Calculated properties

According to PBEsol, orthorhombic Pca2_1 Hf0.5Zr0.5O2 with La and Y on 6.25% and 6.25% of the cation sites and compensating V_O on 3.12% of the O sites (stress-free, Hf14Zr14La2Y2O62 SQS supercell, one configuration) (remark: not checked against measurements) has a lattice constant a of 5.262 angstrom, a unit-cell edge b of 5.090 angstrom and a c-axis lattice constant of 5.141 angstrom.
At the PBEsol level, wurtzite Al0.67Sc0.33N alloyed with Ti at 4.17% of the metal sites and C at 4.17% of the non-metal sites (stress-free, Al30Sc16Ti2C2N46 SQS supercell, one configuration) (remark: not checked against measurements) shows a lattice constant a of 3.292 angstrom and a c-axis lattice constant of 4.934 angstrom.
According to PBEsol, wurtzite GaN with Zn on 8.33% of the cation sites and Ti on 8.33% of the cation sites ((0001) film at -2% biaxial strain, one quasi-random Ga40Zn4Ti4N48 cell) (remark: not checked against measurements) has a lattice constant a of 3.135 angstrom and a c-axis lattice constant of 5.245 angstrom.
At the LDA level, perovskite SrTiO3 with 1 In for Ti and 1 interstitial H in 8 formula units (lowest arrangement found, stress-free, space group P1, pseudocubic axes a ≤ b ≤ c) (remark: not checked against measurements) shows an a of 3.837 angstrom, a cell parameter along the b axis of 3.869 angstrom, a c lattice parameter of 3.969 angstrom, a V/Z of 58.93 Å^3, an avg. ∠M–X–M (X = anion linking MX₆ octahedra) of 166.7 deg and a largest departure of a unit-cell angle from 90° of 0.2 deg.
At the r2SCAN level, wurtzite-type AlN with scandium substituted on 50% of the cation sites ((0001) film, εxx = εyy = +1%, single SQS cell (Al24Sc24N48)) (remark: not checked against measurements) shows a lattice constant a of 3.410 angstrom and a c-axis lattice constant of 4.774 angstrom.
According to PBEsol, sphalerite-structure AlN:In (41.7 at.% of cations) (stress-free, Al28In20N48 SQS supercell, one configuration) (remark: not checked against measurements) has a lattice constant a of 4.622 angstrom.
According to r2SCAN, layered hexagonal GaN alloyed with Sc (20.8% of the cation sublattice), flat layers imposed (stress-free, Ga38Sc10N48 SQS supercell, one configuration) has a lattice constant a of 3.399 angstrom and a c-axis lattice constant of 4.614 angstrom.
At the r2SCAN level, Al0.75Sc0.25N in the sodium chloride structure with Zn occupying 6.25% of the cation positions and 2.08% of the N positions left vacant to balance the charge (stress-free, Al33Sc12Zn3N47 SQS supercell, one configuration) (remark: not checked against measurements) shows a lattice constant a of 4.195 angstrom.
According to LDA, La-doped polar orthorhombic ZrO2 (Pca2₁) with La on 12.5% of cation sites, compensating vacancies on 3.12% of O sites, and the dopants filling adjacent cation planes normal to b in turn (no applied stress or strain, modeled with a Zr28La4O62 cell) (remark: not checked against measurements) has a lattice constant a of 5.232 angstrom, a unit-cell edge b of 5.103 angstrom and a c-axis lattice constant of 5.108 angstrom.
At the PBEsol level, TiO2:Ta,N (rutile, 1 Ta_Ti + 1 N_O in 16 f.u.) (minimum-energy configuration among those examined, no residual stress, sp. gr. Cm, rutile parent-cell axes (a ≤ b)) (remark: not checked against measurements) shows an a of 4.607 angstrom, a cell parameter along the b axis of 4.607 angstrom, a c lattice parameter of 2.953 angstrom, a V/Z of 31.34 Å^3 and a largest departure of a unit-cell angle from 90° of 0.2 deg.
At the r2SCAN level, AlN in the flat-layer P6_3/mmc-type hexagonal structure (planarity imposed), with Mg on 16.7% and Si on 16.7% of cation sites (stress-free, Al32Mg8Si8N48 SQS supercell, one configuration) (remark: not checked against measurements) shows a lattice constant a of 3.306 angstrom and a c-axis lattice constant of 4.149 angstrom.
According to PBEsol, polar orthorhombic (Pca21) Hf0.5Zr0.5O2 with Nb on 12.5% of the cation sites and N on 6.25% of the anion sites (stress-free, Hf14Zr14Nb4O60N4 SQS supercell, one configuration) (remark: not checked against measurements) has a lattice constant a of 5.232 angstrom, a unit-cell edge b of 5.012 angstrom and a c-axis lattice constant of 5.048 angstrom.
According to r2SCAN+rVV10, wurtzite ZnO with Mg on 25% of the cation sites, with the dopants filling adjacent basal planes in turn (stress-free, Zn36Mg12O48 cell) (remark: not checked against measurements) has a lattice constant a of 3.239 angstrom and a c-axis lattice constant of 5.158 angstrom.
According to RPBE, B33 HfNi (Cmcm) (cell edges ordered a < c < b) has an a of 3.283 angstrom, a unit-cell edge length b of 9.911 angstrom and a c lattice constant of 4.124 angstrom. In experiments on HfNi (Cmcm), a = 3.202, b = 9.758, c = 4.095 Å (polycrystal, 295 K, X-ray diffraction, on the paper's own axes).
At the r2SCAN level, Sr3Al2Ge2 (Immm) (axes a < b < c) shows an a of 4.235 angstrom, a unit-cell edge length b of 4.868 angstrom and a c lattice constant of 19.238 angstrom.
At the LDA level, wurtzite AlN with Zn on 8.33% of the cation sites and Hf on 8.33% of the cation sites ((0001) film at +2% biaxial strain, one quasi-random Al40Zn4Hf4N48 cell) (remark: not checked against measurements) shows a lattice constant a of 3.206 angstrom and a c-axis lattice constant of 4.887 angstrom.
At the PBEsol level, nonpolar layered hexagonal AlN with its layers kept flat and 25% of its cation sites taken by In in unbroken chains along c (no applied stress or strain, modeled with an Al36In12N48 cell) (remark: not checked against measurements) shows a lattice constant a of 3.397 angstrom and a c-axis lattice constant of 4.430 angstrom.
At the LDA level, NaCl-type GaN with 25% Mg and 12.5% Nb substitution on the cation sublattice (stress-free, Ga30Mg12Nb6N48 SQS supercell, one configuration) (remark: not checked against measurements) shows a lattice constant a of 4.247 angstrom.
According to r2SCAN+rVV10, wurtzite-type GaN with iron substituted on 8.33% of the cation sites (stress-free, Ga44Fe4N48 SQS supercell, one configuration) (remark: not checked against measurements) has a lattice constant a of 3.181 angstrom and a c-axis lattice constant of 5.178 angstrom.
At the r2SCAN+rVV10 level, Al0.67Sc0.33N in the sodium chloride structure with Be occupying 12.5% of the cation positions and 4.17% of the N positions left vacant to balance the charge (stress-free, Al26Sc16Be6N46 SQS supercell, one configuration) (remark: not checked against measurements) shows a lattice constant a of 4.227 angstrom.
According to r2SCAN, wurtzite-type AlN with boron substituted on 16.7% of the cation sites ((0001) film, εxx = εyy = -1%, single SQS cell (Al40B8N48)) (remark: not checked against measurements) has a lattice constant a of 2.991 angstrom and a c-axis lattice constant of 4.877 angstrom.
At the r2SCAN level, orthorhombic Nb7B6C3 (Cmmm) (cell edges ordered a < c < b) shows an a of 3.135 angstrom, a unit-cell edge length b of 33.158 angstrom and a c lattice constant of 3.247 angstrom. Experimentally, it has a = 3.134, b = 33.161, c = 3.243 Å (diffraction, on the paper's own axes).
According to r2SCAN, wurtzite-type GaN with gadolinium substituted on 33.3% of the cation sites (stress-free, Ga32Gd16N48 SQS supercell, one configuration) (remark: not checked against measurements) has a lattice constant a of 3.413 angstrom and a c-axis lattice constant of 5.370 angstrom.
At the LDA level, anatase TiO2 co-doped with 1 Ba substituting for Ti and 2 interstitial H per 8 formula units (lowest-energy configuration found, zero stress, space group P1, axes of the ideal anatase cell with a ≤ b) (remark: not checked against measurements) shows an a of 3.760 angstrom, a cell parameter along the b axis of 3.764 angstrom, a c lattice parameter of 10.600 angstrom, a V/Z of 37.47 Å^3 and a largest departure of a unit-cell angle from 90° of 2.4 deg.
At the LDA level, Ca-doped rutile TiO2 with 1 Ca replacing Ti and 1 O vacancy per 16 formula units (lowest arrangement found, stress-free, space group Fmm2, the ideal rutile cell's axes a ≤ b) (remark: not checked against measurements; the rutile cell can't hold a distortion that may lower it) shows an a of 4.571 angstrom, a cell parameter along the b axis of 4.571 angstrom, a c lattice parameter of 2.978 angstrom, a V/Z of 31.09 Å^3 and a largest departure of a unit-cell angle from 90° of 1.4 deg.
At the RPBE level, cubic Li2AuGa (F-43m) shows an a of 6.313 angstrom. In the lab, Li2AuGa (F-43m) shows a = 6.188 Å.
According to r2SCAN, HfAuGa (P-6m2) has an a of 4.324 angstrom and a c lattice constant of 6.716 angstrom.
According to r2SCAN, Pca2₁ HfO2 with 12.5% Ti on the cation sites ((111) film, εxx = εyy = +2%, single SQS cell (Hf28Ti4O64)) (remark: not checked against measurements) has a lattice constant a of 5.325 angstrom, a unit-cell edge b of 5.022 angstrom and a c-axis lattice constant of 5.061 angstrom.
According to PBEsol, layered hexagonal Al0.83Sc0.17N alloyed with In (16.7% of the cation sublattice), flat layers imposed (stress-free, Al32Sc8In8N48 SQS supercell, one configuration) (remark: not checked against measurements) has a lattice constant a of 3.436 angstrom and a c-axis lattice constant of 4.374 angstrom.
According to PBEsol, rutile TiO2 with 1 B for Ti and 1 F for O in 8 formula units (lowest arrangement found, stress-free, space group P1, the ideal rutile cell's axes a ≤ b) (remark: not checked against measurements) has an a of 4.581 angstrom, a cell parameter along the b axis of 4.676 angstrom, a c lattice parameter of 2.909 angstrom, a V/Z of 31.15 Å^3 and a largest departure of a unit-cell angle from 90° of 0.5 deg.
According to LDA, ZrO2 (polar orthorhombic Pca2₁) doped with Zn on 3.12% of the cation sublattice and charge-balanced by vacancies on 1.56% of O sites ((001) film, εxx = εyy = -2%, single SQS cell (Zr31ZnO63)) (remark: not checked against measurements) has a lattice constant a of 5.101 angstrom, a unit-cell edge b of 4.913 angstrom and a c-axis lattice constant of 5.116 angstrom.
According to r2SCAN, cubic InAs (F-43m) has an a of 6.110 angstrom. Experimentally, it has a = 6.058 Å (cubic).